Relaxed structures from a DFT study of Ru on Si's site in ZrSiO4 (I41/amd)

They can include metastable forms and reference structures, such as a clean host or a free molecule. Learned potentials proposed many of the starting structures, and made any amorphous part.

A periodic cell (O168RuSi41Zr42, charge -4), relaxed in r2SCAN:
252
Lattice="-13.2452 0 5.988 -6.6226 -13.2452 0 3.3113 3.3113 14.9701" pbc="T T T"
O -4.528 -8.231 0.27
Si -3.305 -4.954 0.74
O -6.743 -10.212 0.944
O -6.579 -12.826 1.021
O -9.921 -12.818 1.816
O -3.26 -6.168 1.81
O -3.318 -3.737 1.811
Si -6.623 -4.974 2.228
Zr -3.295 -1.642 2.245
Ru -5.967 -10.949 2.601
O -5.34 -8.002 2.62
O -7.829 -8.288 2.652
O -5.401 -1.664 2.673
O -1.23 -1.673 2.663
O -12.002 -11.597 3.335
O -7.839 -5.004 3.306
O -5.392 -4.987 3.285
O -7.793 -11.525 3.381
Si -6.516 -8.665 3.627
Zr -9.743 -11.592 3.745
Zr -9.929 -4.985 3.744
Zr -3.305 -4.966 3.735
Si -6.619 -1.7 3.75
O -9.912 -9.495 4.185
O -9.944 -7.059 4.174
O -3.262 -7.017 4.197
O -9.936 -2.891 4.164
O -3.314 -2.888 4.173
O -3.297 -0.457 4.175
O -13.247 -9.503 4.815
O -6.548 -7.192 4.761
O -13.251 -7.06 4.816
O -6.62 -2.932 4.801
O -6.639 -0.471 4.815
O -0.264 -0.573 4.934
O -6.87 -9.495 5.026
Zr -13.223 -11.609 5.244
Zr -6.604 -11.624 5.155
Si -9.938 -8.277 5.249
Zr -6.611 -5.145 5.19
Si -9.936 -1.671 5.241
Si -3.321 -1.67 5.247
Zr -13.238 -4.943 5.261
O -17.761 -11.626 5.598
O -8.73 -11.65 5.72
O -11.178 -11.598 5.699
O -15.346 -11.528 5.715
O -11.142 -4.976 5.664
O -8.707 -5.001 5.66
O -4.529 -4.987 5.653
O -2.085 -4.953 5.677
O -15.343 -8.331 6.313
O -11.177 -8.292 6.306
O -4.503 -8.296 6.331
O -11.147 -1.667 6.311
O -8.713 -1.683 6.302
O -4.553 -1.659 6.305
O -8.769 -8.218 6.369
O -2.144 -1.736 6.367
Si -16.615 -11.609 6.739
Zr -13.252 -8.298 6.738
Zr -6.642 -8.318 6.704
Si -9.923 -4.972 6.737
Si -3.317 -4.976 6.73
Zr -6.639 -1.702 6.72
Zr -13.244 -1.493 6.733
Si -9.957 -11.609 6.754
O -6.633 -6.212 7.144
O -13.241 -3.766 7.145
O -13.247 -10.386 7.168
O -13.252 -6.208 7.166
O -6.62 -3.775 7.151
O -6.647 0.41 7.165
O 0.031 0.377 7.228
O -6.643 -10.362 7.261
O -16.893 -10.387 7.804
O -9.945 -10.385 7.831
O -9.953 -6.186 7.818
O -3.303 -6.194 7.802
O -9.92 -3.753 7.809
O -3.343 -3.766 7.814
O -9.915 0.411 7.787
O -3.341 0.42 7.837
Si -13.287 -11.612 8.238
Zr -16.597 -8.252 8.232
Zr -9.934 -8.286 8.235
Si -13.244 -4.966 8.22
Si -6.631 -4.99 8.212
Zr -3.329 -1.665 8.235
Si -0.002 1.627 8.246
Zr -3.32 -8.284 8.251
Zr -9.955 -1.642 8.252
O -14.463 -8.293 8.647
O -7.843 -1.707 8.637
O -12.024 -8.29 8.665
O -7.859 -8.266 8.682
O -5.389 -8.274 8.684
O -12.023 -1.698 8.705
O -5.409 -1.672 8.661
O -1.23 -1.685 8.676
O -14.5 -11.577 9.304
O -12.049 -11.613 9.304
O -14.46 -4.971 9.303
O -12.026 -4.998 9.3
O -7.846 -4.992 9.297
O -5.412 -4.997 9.287
O -1.227 1.609 9.331
O 1.218 1.637 9.33
Si -13.254 -8.289 9.725
Si -6.624 -8.287 9.728
Zr -9.943 -4.976 9.724
Zr -3.316 -4.977 9.711
Si -13.274 -1.666 9.745
Si -6.639 -1.673 9.718
Si 0 -1.671 9.73
O -11.948 0.807 9.721
Zr -3.329 1.648 9.735
Zr -16.772 -11.593 9.772
O -16.525 -9.441 10.128
O -3.32 -2.876 10.147
O -9.939 -9.508 10.17
O -9.94 -7.067 10.163
O -3.307 -7.056 10.161
O -9.938 -2.918 10.179
O -9.785 -0.489 10.164
O -3.319 -0.441 10.162
O -13.24 -9.502 10.806
O -6.636 -9.509 10.799
O -13.252 -7.071 10.8
O -6.631 -7.067 10.805
O -13.229 -2.936 10.781
O -6.634 -2.891 10.792
O -6.641 -0.457 10.796
O 0 -0.454 10.806
Zr -13.298 -11.597 11.199
Si -16.541 -8.262 11.231
Si -9.934 -8.285 11.235
Si -3.311 -8.274 11.25
Zr -13.246 -4.977 11.22
Zr -6.627 -4.982 11.211
Si -9.918 -1.68 11.232
Si -3.313 -1.662 11.226
Zr -0.008 1.647 11.219
O -4.537 -4.93 11.602
O -2.085 -4.919 11.606
O -4.554 1.649 11.649
O 2.085 1.606 11.633
O -15.317 -11.58 11.701
O -11.156 -4.993 11.657
O -8.718 -4.982 11.654
O -2.109 1.649 11.657
O -17.77 -11.405 11.776
O -15.322 -8.281 12.311
O -11.155 -8.28 12.305
O -8.717 -8.282 12.308
O -4.553 -8.273 12.283
O -8.717 -1.703 12.33
O -4.539 -1.653 12.289
O -2.089 -1.655 12.29
O -11.156 -1.642 12.286
Zr -13.249 -8.293 12.726
Zr -6.609 -8.285 12.728
Si -9.937 -4.978 12.728
Si -3.312 -4.94 12.673
Zr -13.276 -1.664 12.722
Zr -6.63 -1.66 12.718
Zr 0.008 -1.659 12.718
Si -3.334 1.655 12.72
Si -16.529 -11.551 12.767
O -6.642 -10.382 13.133
O -6.631 -6.18 13.138
O -13.231 -3.767 13.148
O -6.644 -3.746 13.127
O -6.625 0.424 13.149
O -0.013 0.43 13.145
O -13.238 -10.374 13.159
O -13.234 -6.206 13.153
O -3.309 -6.172 13.681
O -3.322 -3.711 13.733
O -9.951 -10.37 13.794
O -9.936 -6.197 13.801
O -9.946 -3.756 13.796
O -9.932 0.441 13.81
O -3.324 0.437 13.794
O -16.48 -10.363 13.873
Zr -9.929 -8.284 14.236
Si -13.234 -4.983 14.218
Si -6.641 -4.958 14.208
Zr -9.945 -1.656 14.22
Zr -3.316 -1.651 14.221
Si -6.619 1.645 14.218
Si -0.009 1.653 14.216
Zr -3.334 -8.289 14.323
O -12.021 -8.29 14.65
O -5.455 -8.298 14.605
O -1.217 -1.654 14.641
O -5.417 -1.648 14.63
O -14.461 -8.281 14.656
O -7.864 -8.283 14.667
O -12.017 -1.689 14.663
O -7.849 -1.665 14.655
O -14.46 -4.978 15.278
O -12.019 -4.981 15.296
O -7.857 -4.973 15.278
O -5.425 -4.906 15.263
O -7.828 1.633 15.3
O -5.397 1.647 15.29
O -1.234 1.659 15.281
O 1.204 1.655 15.281
Si -13.241 -8.289 15.722
Si -6.621 -8.282 15.725
Zr -9.915 -4.98 15.732
Zr -3.315 -4.961 15.652
Si -6.623 -1.665 15.718
Zr -9.936 1.653 15.73
Zr -3.306 1.659 15.727
O -9.928 -2.888 16.146
O -3.351 -2.821 16.078
O -9.926 -0.455 16.139
O -16.561 -9.501 16.17
O -9.936 -9.501 16.157
O -9.938 -7.07 16.159
O -3.312 -0.412 16.155
O -13.232 -9.512 16.788
O -13.229 -7.065 16.784
O -6.608 -7.051 16.774
O -13.241 -2.889 16.79
O -6.625 -2.879 16.792
O -6.608 -0.446 16.789
Si -9.907 -8.286 17.246
Zr -13.237 -4.977 17.207
Zr -6.545 -4.986 17.224
Si -9.928 -1.668 17.218
Zr -6.619 1.645 17.216
O -11.139 -4.974 17.639
O -8.697 -4.971 17.643
O -8.711 1.616 17.618
O -4.527 1.637 17.639
O -15.311 -8.275 18.26
O -11.148 -8.292 18.303
O -11.153 -1.665 18.279
O -8.706 -1.668 18.284
Zr -13.258 -8.285 18.724
Si -9.916 -4.97 18.715
Si -9.937 1.621 18.691
O -13.243 -6.18 19.11
O -13.206 -3.748 19.123
O -6.607 2.857 19.132
O -9.949 2.871 19.688
O -9.928 0.411 19.757
Si -13.233 -4.971 20.193
O -12.029 -1.649 20.617

A periodic cell (O168RuSi41Zr42, charge -3, atomic moments summing to 1 μB), relaxed in r2SCAN:
252
Lattice="-13.2452 0 5.988 -6.6226 -13.2452 0 3.3113 3.3113 14.9701" pbc="T T T"
O -4.539 -8.231 0.312
Si -3.319 -4.97 0.751
O -6.548 -12.824 1.041
O -6.67 -10.217 0.965
O -9.909 -12.813 1.819
O -3.315 -6.192 1.824
O -3.321 -3.751 1.82
Si -6.627 -4.948 2.242
Zr -3.289 -1.644 2.242
Ru -5.858 -11.114 2.52
O -7.869 -8.237 2.668
O -5.417 -8.247 2.679
O -1.224 -1.672 2.656
O -5.397 -1.647 2.671
O -11.993 -11.584 3.33
O -7.848 -4.95 3.313
O -5.405 -4.955 3.312
O -7.762 -11.528 3.372
Zr -9.731 -11.59 3.738
Si -6.651 -8.271 3.739
Zr -9.941 -4.972 3.744
Zr -3.312 -4.964 3.742
Si -6.617 -1.653 3.741
O -9.926 -9.489 4.167
O -9.95 -7.052 4.179
O -3.316 -7.044 4.177
O -9.94 -2.884 4.159
O -3.316 -2.884 4.171
O -3.289 -0.451 4.175
O -13.25 -9.489 4.818
O -13.264 -7.051 4.822
O -6.637 -7.03 4.799
O -6.618 -2.878 4.806
O -6.636 -0.437 4.815
O -6.662 -9.44 4.863
O -0.288 -0.573 4.928
Zr -6.578 -11.645 5.105
Zr -13.209 -11.587 5.239
Si -9.942 -8.28 5.243
Zr -6.627 -4.974 5.237
Si -9.931 -1.669 5.241
Si -3.319 -1.665 5.247
Zr -13.251 -4.935 5.26
O -17.746 -11.644 5.597
O -11.159 -11.591 5.689
O -8.707 -11.617 5.704
O -15.33 -11.531 5.709
O -11.154 -4.977 5.665
O -8.719 -4.968 5.665
O -4.536 -4.968 5.664
O -2.095 -4.968 5.671
O -15.358 -8.34 6.331
O -11.166 -8.288 6.312
O -8.735 -8.264 6.328
O -4.522 -8.273 6.323
O -11.141 -1.672 6.312
O -8.704 -1.694 6.298
O -4.554 -1.652 6.303
O -2.144 -1.739 6.368
Si -16.594 -11.638 6.733
Si -9.936 -11.601 6.743
Zr -13.256 -8.288 6.737
Zr -6.628 -8.313 6.726
Si -9.938 -4.973 6.738
Si -3.319 -4.971 6.735
Zr -6.634 -1.656 6.735
Zr -13.237 -1.507 6.734
O -13.25 -3.765 7.144
O -13.238 -10.371 7.169
O -6.648 -10.352 7.197
O -13.262 -6.207 7.169
O -6.635 -6.197 7.155
O -6.623 -3.759 7.153
O -6.632 0.428 7.166
O 0.04 0.393 7.206
O -16.877 -10.427 7.811
O -9.938 -10.379 7.823
O -9.943 -6.198 7.806
O -3.31 -6.19 7.806
O -9.931 -3.763 7.817
O -3.339 -3.761 7.818
O -9.872 0.378 7.777
O -3.322 0.426 7.824
Si -13.271 -11.596 8.24
Zr -16.591 -8.284 8.246
Zr -9.937 -8.292 8.233
Si -13.253 -4.965 8.222
Si -6.635 -4.98 8.223
Zr -3.323 -1.659 8.235
Si 0.001 1.648 8.218
Zr -3.315 -8.276 8.253
Zr -9.948 -1.662 8.255
O -7.83 -1.71 8.633
O -14.48 -8.297 8.654
O -12.033 -8.284 8.661
O -7.854 -8.272 8.668
O -5.401 -8.275 8.669
O -12.02 -1.727 8.698
O -5.403 -1.659 8.664
O -1.228 -1.677 8.672
O -14.485 -11.576 9.305
O -12.035 -11.603 9.304
O -14.472 -4.978 9.301
O -12.033 -5.001 9.299
O -7.851 -4.978 9.302
O -5.416 -4.978 9.293
O -1.22 1.634 9.308
O 1.219 1.671 9.307
Si -13.259 -8.289 9.726
Si -6.628 -8.281 9.729
Zr -9.95 -4.981 9.727
Zr -3.321 -4.967 9.717
Si -13.269 -1.667 9.742
Si -6.633 -1.668 9.724
Si 0.001 -1.666 9.729
O -11.886 0.695 9.742
Zr -3.319 1.65 9.727
Zr -16.724 -11.645 9.773
O -16.538 -9.469 10.128
O -9.938 -9.505 10.163
O -9.937 -7.07 10.156
O -3.314 -7.05 10.161
O -9.938 -2.931 10.185
O -3.32 -2.869 10.151
O -9.719 -0.514 10.163
O -3.314 -0.435 10.161
O -13.241 -9.5 10.805
O -6.637 -9.501 10.8
O -13.262 -7.071 10.799
O -6.632 -7.059 10.799
O -13.231 -2.933 10.784
O -6.633 -2.884 10.798
O -6.635 -0.452 10.801
O 0.001 -0.445 10.799
Zr -13.282 -11.596 11.206
Si -16.557 -8.281 11.225
Si -9.935 -8.285 11.233
Zr -13.251 -4.974 11.221
Zr -6.636 -4.974 11.218
Si -9.905 -1.693 11.236
Si -3.313 -1.655 11.229
Zr -0.004 1.652 11.209
Si -3.311 -8.268 11.25
O -4.546 -4.924 11.61
O -2.096 -4.918 11.617
O 2.085 1.62 11.628
O -4.544 1.654 11.649
O -2.101 1.653 11.65
O -15.306 -11.59 11.703
O -11.163 -4.999 11.656
O -8.724 -4.982 11.658
O -17.758 -11.395 11.753
O -15.336 -8.282 12.302
O -11.157 -8.278 12.302
O -8.718 -8.279 12.307
O -4.552 -8.269 12.285
O -8.713 -1.717 12.343
O -2.091 -1.652 12.296
O -11.154 -1.631 12.276
O -4.536 -1.649 12.295
Zr -13.25 -8.291 12.725
Zr -6.608 -8.284 12.73
Si -9.945 -4.976 12.728
Si -3.324 -4.934 12.68
Zr -13.276 -1.659 12.719
Zr -6.626 -1.656 12.725
Zr 0.002 -1.656 12.722
Si -3.324 1.658 12.718
Si -16.527 -11.545 12.76
O -6.637 -10.38 13.133
O -6.639 -6.18 13.142
O -13.241 -3.765 13.147
O -6.644 -3.745 13.138
O -0.009 0.43 13.144
O -13.235 -10.37 13.158
O -13.244 -6.203 13.153
O -6.615 0.426 13.155
O -3.33 -6.164 13.697
O -9.942 -10.367 13.792
O -9.943 -6.193 13.803
O -9.959 -3.754 13.797
O -3.331 -3.711 13.751
O -9.935 0.45 13.806
O -3.318 0.44 13.793
O -16.484 -10.353 13.862
Zr -9.928 -8.279 14.234
Si -13.246 -4.979 14.218
Si -6.651 -4.961 14.213
Zr -9.946 -1.649 14.22
Zr -3.315 -1.646 14.227
Si -6.616 1.65 14.22
Si -0.004 1.654 14.214
Zr -3.32 -8.286 14.318
O -12.022 -8.283 14.65
O -5.439 -8.29 14.613
O -5.411 -1.656 14.645
O -1.224 -1.653 14.645
O -14.461 -8.274 14.653
O -7.854 -8.281 14.666
O -12.019 -1.685 14.657
O -7.848 -1.659 14.658
O -14.469 -4.973 15.284
O -12.032 -4.976 15.297
O -7.87 -4.968 15.285
O -5.44 -4.923 15.279
O -7.828 1.643 15.299
O -5.395 1.654 15.293
O -1.228 1.66 15.284
O 1.207 1.656 15.284
Zr -3.341 -4.966 15.647
Si -13.24 -8.281 15.722
Si -6.613 -8.279 15.725
Zr -9.941 -4.971 15.725
Si -6.626 -1.66 15.723
Zr -9.936 1.661 15.726
Zr -3.303 1.67 15.721
O -9.936 -2.88 16.147
O -3.318 -2.834 16.127
O -9.933 -0.445 16.139
O -3.313 -0.408 16.149
O -16.56 -9.491 16.165
O -9.931 -9.49 16.154
O -9.933 -7.058 16.155
O -13.234 -9.503 16.79
O -13.233 -7.057 16.787
O -6.602 -7.044 16.773
O -13.246 -2.882 16.794
O -6.632 -2.875 16.797
O -6.616 -0.438 16.79
Si -9.901 -8.274 17.242
Zr -13.252 -4.971 17.214
Zr -6.618 -4.978 17.217
Si -9.936 -1.659 17.218
Zr -6.622 1.653 17.216
O -11.157 -4.967 17.643
O -8.72 -4.956 17.645
O -8.714 1.632 17.621
O -4.526 1.655 17.637
O -15.315 -8.266 18.267
O -11.141 -8.276 18.3
O -11.161 -1.659 18.283
O -8.714 -1.66 18.285
Zr -13.249 -8.281 18.722
Si -9.938 -4.957 18.719
Si -9.941 1.633 18.693
O -13.265 -6.177 19.125
O -13.228 -3.748 19.141
O -6.599 2.861 19.134
O -9.954 2.877 19.701
O -9.934 0.419 19.758
Si -13.254 -4.97 20.212
O -12.039 -1.666 20.632

A periodic cell (O168RuSi41Zr42, charge -1, atomic moments summing to 0.9 μB), relaxed in r2SCAN with forces of up to 0.12 eV/Å left:
252
Lattice="-13.2452 0 5.988 -6.6226 -13.2452 0 3.3113 3.3113 14.9701" pbc="T T T"
O -4.524 -8.255 0.305
Si -3.309 -4.966 0.748
O -6.621 -10.315 0.849
O -6.621 -12.862 0.854
O -9.893 -12.806 1.833
O -3.313 -6.188 1.819
O -3.306 -3.744 1.819
Ru -6.637 -11.587 2.244
Si -6.62 -4.964 2.24
Zr -3.292 -1.642 2.247
O -7.838 -8.321 2.657
O -5.408 -8.318 2.657
O -5.391 -1.65 2.672
O -1.213 -1.614 2.659
O -12.038 -11.589 3.326
O -7.839 -4.962 3.314
O -5.4 -4.958 3.312
O -7.903 -11.589 3.642
Si -6.623 -8.298 3.738
Zr -9.93 -4.972 3.739
Zr -3.31 -4.965 3.735
Si -6.611 -1.654 3.744
Zr -9.934 -11.588 3.817
O -9.955 -9.49 4.187
O -9.922 -7.056 4.171
O -3.324 -7.053 4.168
O -9.917 -2.882 4.159
O -3.298 -2.878 4.169
O -3.332 -0.442 4.185
O -13.249 -9.503 4.819
O -13.243 -7.069 4.814
O -6.623 -7.049 4.787
O -6.616 -2.875 4.812
O -6.622 -0.438 4.82
O -6.625 -9.467 4.868
O 0 -0.465 4.869
Zr -13.264 -11.592 5.245
Zr -13.243 -4.984 5.245
Zr -6.623 -4.969 5.23
Si -9.924 -1.66 5.229
Si -3.314 -1.662 5.247
Zr -6.628 -11.588 5.337
Si -9.938 -8.27 5.251
O -17.752 -11.59 5.608
O -15.337 -11.591 5.691
O -11.193 -11.585 5.7
O -11.151 -4.971 5.662
O -8.713 -4.963 5.663
O -4.532 -4.96 5.657
O -2.09 -4.963 5.658
O -8.75 -11.584 5.795
O -15.335 -8.289 6.309
O -11.159 -8.266 6.323
O -8.726 -8.27 6.331
O -4.524 -8.273 6.323
O -11.144 -1.678 6.294
O -4.535 -1.665 6.319
O -2.101 -1.657 6.327
O -8.71 -1.645 6.308
Si -16.586 -11.589 6.74
Zr -13.249 -8.286 6.742
Zr -6.626 -8.277 6.733
Si -9.933 -4.961 6.736
Si -3.311 -4.962 6.726
Zr -6.626 -1.657 6.74
Zr -13.241 -1.65 6.67
Si -9.993 -11.582 6.795
O -6.631 -6.186 7.147
O -13.25 -10.37 7.174
O -6.632 -10.355 7.213
O -13.247 -6.2 7.163
O -13.243 -3.761 7.157
O -6.633 -3.746 7.154
O -6.627 0.433 7.174
O -0.007 0.423 7.213
O -16.606 -10.372 7.818
O -9.936 -6.178 7.812
O -3.308 -6.182 7.794
O -9.936 -3.74 7.808
O -3.315 -3.743 7.8
O -9.983 0.441 7.82
O -10 -10.361 7.863
O -3.377 0.44 7.859
Si -13.255 -11.591 8.245
Zr -16.573 -8.29 8.231
Zr -9.937 -8.27 8.25
Zr -3.31 -8.277 8.229
Si -13.245 -4.973 8.229
Si -6.631 -4.968 8.221
Zr -9.948 -1.64 8.231
Zr -3.315 -1.647 8.243
Si -0.005 1.657 8.263
O -12.029 -1.614 8.646
O -14.474 -8.283 8.66
O -12.031 -8.274 8.667
O -7.848 -8.269 8.663
O -5.403 -8.27 8.66
O -7.851 -1.654 8.658
O -5.411 -1.659 8.661
O -1.222 -1.661 8.661
O -14.468 -11.59 9.316
O -12.037 -11.588 9.324
O -14.465 -4.977 9.301
O -12.026 -4.977 9.303
O -7.847 -4.967 9.297
O -5.408 -4.97 9.284
O -1.229 1.655 9.328
O 1.225 1.657 9.314
O -18.605 -11.588 9.622
Si -13.254 -8.278 9.732
Si -6.624 -8.277 9.73
Zr -9.936 -4.961 9.728
Zr -3.311 -4.953 9.696
Si -6.632 -1.654 9.73
Si 0.001 -1.656 9.727
Si -13.244 -1.634 9.727
Zr -16.574 -11.588 9.797
Zr -9.944 -11.581 9.761
O -3.31 -7.047 10.13
O -3.314 -2.858 10.139
O -16.54 -9.489 10.17
O -9.93 -9.488 10.178
O -9.934 -7.05 10.164
O -9.946 -2.878 10.157
O -9.915 -0.443 10.171
O -3.311 -0.426 10.17
O -13.246 -9.494 10.809
O -6.63 -9.498 10.8
O -13.252 -7.057 10.802
O -6.63 -7.054 10.798
O -13.244 -2.884 10.776
O -6.634 -2.874 10.798
O -6.624 -0.438 10.806
O -0.002 -0.439 10.801
Si -16.555 -8.269 11.232
Si -9.932 -8.266 11.24
Si -3.314 -8.271 11.195
Zr -13.245 -4.964 11.219
Zr -6.624 -4.967 11.211
Si -9.931 -1.662 11.235
Si -3.31 -1.651 11.228
Zr -6.618 1.656 11.226
Zr 0.003 1.655 11.228
O -8.717 -4.964 11.647
O -4.533 -4.901 11.598
O -2.088 -4.901 11.597
O -15.306 -11.594 11.679
O -11.154 -4.967 11.651
O -4.529 1.662 11.665
O -2.089 1.66 11.665
O -17.75 -11.595 11.776
O -4.546 -8.27 12.246
O -15.333 -8.266 12.303
O -11.153 -8.268 12.307
O -8.713 -8.267 12.313
O -11.144 -1.663 12.315
O -8.71 -1.668 12.306
O -4.531 -1.653 12.296
O -2.089 -1.655 12.296
Zr -13.242 -8.275 12.726
Zr -6.622 -8.277 12.727
Si -9.934 -4.97 12.722
Si -3.31 -4.911 12.665
Zr -13.245 -1.654 12.722
Zr -6.62 -1.657 12.724
Zr 0.003 -1.657 12.72
Si -3.307 1.662 12.734
Si -9.883 1.651 12.772
O -6.622 -10.377 13.138
O -13.234 -6.186 13.142
O -6.627 -6.178 13.132
O -13.237 -3.746 13.136
O -6.631 -3.747 13.139
O -0.006 0.431 13.145
O -13.227 -10.368 13.154
O -6.606 0.433 13.153
O -3.311 -6.154 13.665
O -16.491 -10.37 13.832
O -9.93 -10.363 13.804
O -9.932 -6.189 13.796
O -9.928 -3.755 13.797
O -3.31 -3.713 13.763
O -9.869 0.427 13.838
O -3.306 0.441 13.801
Zr -3.313 -8.278 14.122
Zr -9.931 -8.276 14.232
Si -13.236 -4.965 14.209
Si -6.628 -4.966 14.212
Zr -9.929 -1.667 14.232
Zr -3.307 -1.646 14.225
Si -6.603 1.655 14.222
Si -0.001 1.653 14.215
O -14.46 -8.272 14.643
O -12.024 -8.276 14.647
O -5.434 -8.278 14.594
O -12.022 -1.664 14.649
O -7.835 -1.673 14.648
O -5.398 -1.659 14.643
O -1.215 -1.649 14.644
O -7.852 -8.277 14.675
O -14.459 -4.963 15.271
O -12.02 -4.963 15.286
O -7.844 -4.982 15.29
O -5.409 -4.948 15.276
O 1.217 1.634 15.279
O -7.817 1.653 15.296
O -5.384 1.652 15.294
O -1.217 1.669 15.292
Zr -3.311 -4.973 15.645
Si -13.243 -8.278 15.719
Si -6.603 -8.279 15.724
Zr -9.929 -4.976 15.719
Si -6.614 -1.668 15.719
Zr -9.919 1.641 15.719
Zr -3.299 1.661 15.727
O -16.557 -9.502 16.133
O -9.928 -2.895 16.143
O -3.309 -2.863 16.135
O -9.93 -0.463 16.142
O -3.307 -0.425 16.146
O -9.943 -9.496 16.153
O -9.945 -7.061 16.15
O -13.239 -9.501 16.784
O -13.241 -7.053 16.782
O -6.582 -7.064 16.804
O -13.239 -2.875 16.787
O -6.613 -2.886 16.791
O -6.612 -0.446 16.787
Si -9.941 -8.279 17.228
Zr -13.241 -4.965 17.2
Zr -6.607 -4.984 17.218
Si -9.93 -1.676 17.217
Zr -6.609 1.651 17.205
O -11.147 -4.971 17.637
O -8.707 -4.977 17.641
O -11.15 1.588 17.605
O -8.704 1.588 17.6
O -4.519 1.655 17.64
O -15.326 -8.271 18.233
O -11.167 -8.278 18.294
O -11.151 -1.676 18.286
O -8.709 -1.679 18.286
Zr -13.252 -8.279 18.713
Si -9.928 -4.977 18.712
Si -9.927 1.597 18.666
O -13.242 -6.177 19.119
O -13.234 -3.745 19.127
O -6.617 2.865 19.12
O -9.927 2.843 19.661
O -9.927 0.397 19.76
Si -13.238 -4.964 20.199
O -12.024 -1.663 20.632
